| Compound | Space group | System | Theory | Remark | Atomic volume [A^3/atom] | expt. |
|---|---|---|---|---|---|---|
| monoclinic Na5LiF6 | C2/m | uniaxially strained by -1.5% along [100] | DFT (PBEsol) | - | 12 | - |
| trigonal MgCd2BeS4 | P3m1 | - | r2SCAN meta-GGA | - | 22 | - |
| orthorhombic TaNb3As2N2 | Pmm2 | - | DFT (PBE) | - | 14 | - |
| monoclinic CoIrNi2Si4 | Pm | - | PW91 | - | 13 | - |
| rhombohedral InSbSe2Te | R3m | - | PET-OMAD-S+D3(BJ) (machine-learned potential) | - | 26 | - |
| YTlOSe | Pmm2 | +0.8% biaxial strain in the (010) plane | PET-MAD-S 1.6 (machine-learned potential) | doubtful: it relaxed to a cell whose proportions differ from the given one's by over 8% | 29 | - |
| tetragonal BaAg2O2 | I41/amd | - | DFT (PBEsol) | - | 18 | - |
| trigonal NiZn5O6 | P3m1 | (0001) in-plane biaxial strain of +2% | DFT (PBEsol) | - | 12 | - |
| fluorite-type CoSi2 | Fm-3m | at 4 GPa | SevenNet-l3i5 (machine-learned potential) | - | 13 | CoSi2 (Fm-3m) at ambient pressure: volume 12.87 Å³/atom (diffraction) |
| wurtzite indium monoarsenide | P63mc | external pressure of 1 GPa | r2SCAN meta-GGA | - | 28 | InAs (F-43m) at ambient pressure: volume 27.79 Å³/atom (diffraction) |
| rhombohedral Mn3ZnFe8O16 | R3m | - | PBE+U | - | 11 | - |
| orthorhombic TiCrB3 | Cmcm | - | DFT (PBEsol) | - | 9 | - |
| CaFe2O4-type NaMn2O4 | - | - | PBE+U | - | 11 | - |
| rhombohedral Sn4Si | R-3m | - | AM05 | - | 32 | - |
| tetragonal Pb2SSe | P4/mmm | - | PET-OMAD-S (machine-learned potential) | - | 27 | - |
| monoclinic Sn3Si2 | Cm | (001) in-plane biaxial strain of -1% | r2SCAN meta-GGA | - | 28 | - |
| Sr2TiRuO6 | I4/m | +0.8% biaxial strain in the (001) plane | DFT (PBE) | - | 12 | - |
| orthorhombic ErHfC4 | Pmmm | - | PET-OMat-S (machine-learned potential) | - | 10 | - |
| B1 indium mononitride | - | - | DFT (PBE) | - | 13 | InN (P63mc): volume 15.39 Å³/atom (diffraction) |
| wurtzite ZnS | P63mc | - | PET-MAD-S 1.6+D3(BJ) (machine-learned potential) | - | 19 | volume 19.81 Å³/atom (diffraction) |
| rhombohedral ZrRuN2 | R-3m | (0001) in-plane biaxial strain of -2% | PET-OMAD-S+D3(BJ) (machine-learned potential) | - | 10 | - |
| A15 Nb3Os | Pm-3n | -1% uniaxial strain along [001] | SevenNet-l3i5 (machine-learned potential) | - | 17 | unstrained Nb3Os (Pm-3n): volume 16.79 Å³/atom (diffraction) |
| C54-titanium disilicide | - | (001) in-plane biaxial strain of +2% | MACE-MPA-0 (machine-learned potential) | - | 14 | unstrained TiSi2 (Fddd): volume 14.14 Å³/atom (diffraction) |
| monoclinic Ge2N2O | Cc | uniaxially strained by -0.5% along [010] | WC | - | 13 | unstrained Ge2N2O (Cmc21): volume 13.68 Å³/atom (diffraction) |
| ZrTaTi2Si4 | Pmmm | at 6 GPa | PET-OMat-S (machine-learned potential) | - | 15 | - |
| monoclinic Ni8GeSi7 | Pm | uniaxially strained by +4.5% along [100] | GFN1-xTB (tight binding) | doubtful: it relaxed to a cell whose proportions differ from the given one's by over 8% | 14 | - |
| orthorhombic ZrNbSi2 | Pmmm | - | DFT (PBEsol) | - | 16 | - |
| orthorhombic Ca2Mg2HfScGe4 | Amm2 | (001) in-plane biaxial strain of +1.6% | PET-MAD-S 1.6 (machine-learned potential) | - | 22 | - |
| monoclinic MgZnW2O8 | P2 | uniaxially strained by -1% along [001] | DFT (PBEsol) | - | 11 | - |
| GdNi3Si2 | Imma | - | PBE+U | - | 14 | - |
| InGaS2 | I222 | - | DFT (PBE) | - | 24 | - |
| orthorhombic Sm3NiSi2 | Pnma | - | DFT (PBE) | - | 23 | - |